First-principles data

Al2CoPt (P4/mmm), +1% isotropic strain within the (001) plane by CHGNet 0.3.0 (machine-learned potential) -> volume 13.2 Å³ per atom
Ta5NbN6 (Cm), at 20 GPa by PET-MAD-S 1.6 (machine-learned potential) -> volume 10.8 Å³ per atom
cubic Laves phase Ir2Sr by DFT-PBE -> volume 19.4 Å³ per atom
O6Pb2TiZr (Pmm2), +0.5% isotropic strain within the (100) plane by DFT (LDA) -> volume 13.3 Å³ per atom
Hf2S8SnZr (P2/m), +1.2% isotropic strain within the (001) plane by PBE+D3(BJ) -> volume 22.3 Å³ per atom
AgKO (I4/mmm) by DFT (r2SCAN) -> volume 22.0 Å³ per atom [experimental value: volume = 22.40 Å³/atom (diffraction)]
Ga3NO3 (R-3m) by CHGNet 0.3.0 (machine-learned potential) -> volume 10.6 Å³ per atom
Nb2O8TiW (Pm), +0.8% isotropic strain within the (001) plane by DFT-PBE -> volume 11.6 Å³ per atom